When VNbN2 in P3m1, No. 156 (-0.5% biaxial strain in the (0001) plane) is calculated with AM05, the density of states within about 0.2 eV of the Fermi energy is 0.369 states/eV per atom. We ran HSE06@PBE on an atomically thin sheet of ordered MoS0.5Se1.5 (remark: doubtful) and found that its ionization potential (IP) is 5.36 eV. When alpha-cristobalite-like CO2 in P4_12_12, No. 92 is calculated with LDA, the E_form is -1.21 eV per atom. We ran PBE on Na2ZnHfO4 in C2/m and found that its electron effective mass m* is 0.36 mₑ. When Mg5ZnO6 in Cm is calculated with SevenNet-0 (machine-learned potential), the E_form is -2.47 eV per atom. When CdAl2Se4 in Fd-3m is calculated with PBE (remark: without LO-TO splitting), the ω_max(Γ) is 354 cm-1. We ran PBE on Ni2CoRuSi8 in R-3m, No. 166 (+3.6% biaxial strain in the (11-20) plane, other dimensions held) and found that its avg. NN distance rNN is 2.401 Å, its shortest bond length from Si to its first coordination sphere is 2.363 Å and its maximum distance from Si to its first-shell neighbors is 3.090 Å. When LuYTa2O8 in P2 is calculated with PBE, the cell volume per atom is 12.5 Å³ per atom. When WTiAg2S6 in R3, No. 146 is calculated with MACE-MPA-0 (machine-learned potential), the cell volume per atom is 19.7 Å³ per atom. When InCN2 in P6_3/mmc, No. 194 is calculated with PET-OMAD-S (machine-learned potential), the E_form is 0.18 eV per atom. When Ti2NbN3 in P-3m1 is calculated with PBEsol, the density of states within about 0.2 eV of the Fermi energy is 0.438 states/eV per atom. We ran PBE on Al2Ga2Sc3LuO12 in R3, No. 146 (+1.2% uniaxial strain along [0001]) and found that its energy difference ΔE with respect to the unstrained lattice is 0.914 meV atom⁻¹ and its tension-positive uniaxial stress is 2.297 GPa. We ran PBE on AuFeV2O7 in C2 (+0.5% biaxial strain in the (001) plane) and found that its magnetic moment per atom is 0.45 μB/atom. When Bi2Se3 (R-3m) is measured, the highest zone-centre phonon is 172 cm⁻¹ (rhombohedral alpha, single crystal, Raman spectroscopy). We ran LDA on rhombohedral Bi2Se3 in R-3m (remark: without LO-TO splitting) and found that its ω_max(Γ) is 180 cm-1. When Al5Mo in P6_322, No. 182 (+1% uniaxial strain along [0001]) is calculated with r2SCAN, the mean transverse normal strain is -0.184 %. When Ag2In2Sn in Cm is calculated with r2SCAN (remark: doubtful: the k-mesh, or the interpolation on it, may be too coarse), the density of states within about 0.2 eV of the Fermi energy is 0.349 states/eV per atom. We ran PBEsol on SnHfPb2O6 in P4mm, No. 99 (-0.5% biaxial strain in the (001) plane) and found that its lattice parameter along the a axis is 4.084 Å, its c lattice constant is 8.271 Å, its density ρ is 9.720 g/cc, its avg. NN distance rNN is 2.134 Å, its shortest bond length from Sn to its first coordination sphere is 1.998 Å and its maximum distance from Sn to its first-shell neighbors is 2.120 Å. When natrite (Na2CO3) (+1.5% biaxial strain in the (001) plane) is calculated with PBE, the energy difference ΔE with respect to the unstrained lattice is 1.549 meV atom⁻¹ and the average in-plane stress (tensile positive) is 1.570 GPa. When unstrained Ti (P63/mmc) is measured, the volume is 17.66 Å³/atom (diffraction). We ran optB88-vdW on fcc Ti (-3% biaxial strain in the (110) plane) and found that its cell volume per atom is 16.7 Å³ per atom. We ran HSE06@PBE on ordered W0.5Mo0.5Te2 in Cm, No. 8 (at 2 GPa) and found that its calculated smallest direct gap is 1.356 eV. When SnNbSe2Te2 in P2/m, No. 10 (-3% biaxial strain in the (001) plane) is calculated with PBE+D3(BJ), the cell volume per atom is 25.3 Å³ per atom. When InCu7O4 in C2/m is calculated with PBEsol, the E_form is -0.42 eV per atom. When La2PN in P4/mmm, No. 123 (on the lattice of Y2PN) is calculated with MACE-MPA-0 (machine-learned potential), the compression modulus is 179 GPa. We ran PBEsol+U on TiPbO3 in Pm-3m, No. 221 (at 8 GPa) and found that its lowest zone-center optical phonon frequency (negative if imaginary) is -51.84 cm-1. We ran PBE on NiCoSi4 in R-3m, No. 166 (-0.8% uniaxial strain along [0001]) and found that its density of states within about 0.4 eV of the Fermi energy is 0.216 states/eV per atom, its energy difference ΔE with respect to the unstrained lattice is 0.739 meV atom⁻¹ and its tension-positive uniaxial stress is -2.209 GPa. We ran PBEsol on InSc2Y3P6 in P3m1, No. 156 and found that its cell volume per atom is 20.4 Å³ per atom. We ran PBEsol on HfBaS3 in P4mm, No. 99 (remark: without LO-TO splitting) and found that its ω_max(Γ) is 346 cm-1. We ran WC on Cu2MnSn in Cmcm (-0.75% biaxial strain in the (100) plane) and found that its calculated band gap is 0.00 eV. When a sheet of W2ReS5Se is calculated with LDA, the magnetic moment per atom is 0.04 μB/atom. When Ni6Gd3Si4P2 in Immm, No. 71 is calculated with PBE+U, the E_form is -0.89 eV per atom. When In2GaAl4As7 in Imm2 is calculated with PBE, the electron effective mass m* is 0.05 mₑ. When Os (P63/mmc) is measured, the volume is 13.99 Å³/atom (diffraction). We ran PET-OMAD-S (machine-learned potential) on hcp Os and found that its cell volume per atom is 13.9 Å³ per atom.